DFT results

1. Br<sub>3</sub>ClCsCu<sub>2</sub>Tl in P1, #1, +2.4% biaxial strain in the (001) plane, other dimensions held: PBEsol (remark: without LO-TO splitting) top optical phonon 363 cm⁻¹
2. O<sub>12</sub>Sc<sub>6</sub>Ta in R-3, #148: HSE06 theoretical band gap 0.00 eV
3. CsK2LiCl4 in Cmmm: PBEsol mean electron mass 0.44 electron masses
4. Ca<sub>2</sub>I<sub>2</sub>Te in R-3m, #166: PBE0+SOC theoretical band gap 3.83 eV
5. Sr2ScSbO6 in I4/m: HSE06 theoretical band gap 5.65 eV
6. TaSi3C4 in P3m1: MS-PBEl (remark: doubtful: it includes the strain energy of another functional's geometry) energy of formation -0.05 eV per atom
7. InScSeTe<sub>2</sub> in R-3m, #166: rVV10 lowest optical phonon at the zone centre (negative if imaginary) -31.25 cm⁻¹
8. Al<sub>3</sub>Co<sub>2</sub> in P-3m1, #164: HSE06 density of states within about 0.2 eV of the Fermi level 0.557 states/eV per atom, shear modulus (Hill average) 83.84 GPa, Young's modulus (Hill average) 213.3 GPa, elastic constant C11 267.4 GPa, elastic constant C12 109.4 GPa, elastic constant C13 84.72 GPa
9. Al<sub>3</sub>LaNi in I-4m2, #119: SevenNet-l3i5 (machine-learned potential) (remark: without LO-TO splitting) top optical phonon 382 cm⁻¹
10. BeK<sub>2</sub>O<sub>2</sub> in I4/mmm, #139: SCAN volume 18.0 Å³ per atom
11. Au2Al3 in P-3m1: HSE06 energy of formation -0.34 eV per atom
12. La6IrO12 in R-3: PBEsol bulk modulus 132 GPa
13. IrMg<sub>2</sub>Pd in Fm-3m, #225: r²SCAN+rVV10 volume 14.9 Å³ per atom
14. sphalerite TeZn: SCAN theoretical band gap 1.56 eV [experiment: band gap = 2.26 eV (298 K)]
15. orthorhombic InS in Pnnm: MN12-SX theoretical band gap 1.72 eV [experiment: band gap = 1.9 eV (single crystal, 300 K, optical measurements)]
16. Al3CuSm6Zn2 in No. 65: HSE06 net moment 2.84 μB per atom
17. CaGe<sub>2</sub>PtSi in I4mm, #107: SCAN+rVV10 volume 18.5 Å³ per atom
18. Rb2Li2OBr2 in I4/mmm: r2SCAN energy of formation -1.72 eV per atom
19. AgAlGeSe<sub>4</sub> in I-4, #82: MACE-MPA-0 (machine-learned potential) energy of formation -0.48 eV per atom
20. Mo<sub>5</sub>Ta in P-3m1, #164: HSE06 lowest optical phonon at the zone centre (negative if imaginary) 175.4 cm⁻¹
21. ordered Ba<sub>0.25</sub>Sr<sub>0.75</sub>ClBr in I4mm, #107: DD-r²SCANH theoretical band gap 7.02 eV
22. F<sub>6</sub>Rb<sub>2</sub>Ti in Fm-3m, #225, on the lattice of Cs2TiF6: HSE06 theoretical band gap 7.32 eV
23. C<sub>2</sub>CsCu in P4/mmm, #123: SevenNet-l3i5 (machine-learned potential) lowest optical phonon at the zone centre (negative if imaginary) 64.82 cm⁻¹
24. IMgO<sub>6</sub>Tl in P312, #149, at 4 GPa: HSE06 theoretical smallest direct gap 2.631 eV
25. Bi<sub>2</sub>ClH<sub>2</sub>I<sub>3</sub> in P3m1, #156: r²SCAN+D3(BJ) lowest optical phonon at the zone centre (negative if imaginary) -149.2 cm⁻¹
26. Co<sub>3</sub>Mo in I4/mmm, #139: PBEsol (remark: without LO-TO splitting) top optical phonon 252 cm⁻¹
27. Ir<sub>3</sub>NiRu<sub>2</sub>Sc<sub>6</sub> in C2/m, #12: HSE06 volume 16.2 Å³ per atom
28. GaRhSr in P4/nmm, #129, +0.75% biaxial strain in the (001) plane: AM05 volume 23.6 Å³ per atom
29. GaMg<sub>2</sub>Pd<sub>2</sub> in Immm, #71: r2SCAN lattice constant a 4.059 Å, lattice constant b 5.542 Å, lattice constant c 7.705 Å, density 6.346 g/cm³, mean distance to the nearest neighbour 2.594 Å
30. Cs3H2F in Immm, +1.5% biaxial strain in the (001) plane: PBEsol lowest optical phonon at the zone centre (negative if imaginary) 38.09 cm⁻¹, mean electronic relative permittivity 2.953, long-wavelength refractive index (mean over directions) 1.718
31. Br<sub>6</sub>F<sub>3</sub>LuY<sub>2</sub> in C2/m, #12: r²SCAN+D3(BJ) density 4.374 g/cm³, mean distance to the nearest neighbour 2.453 Å, lattice constant a 5.907 Å, lattice constant b 12.92 Å, lattice constant c 9.191 Å, β of the conventional cell 105.7 °
32. CdPb<sub>6</sub>Te<sub>7</sub> in I4/mmm, #139: LDA (remark: doubtful: it includes the strain energy of another functional's geometry) energy of formation -0.33 eV per atom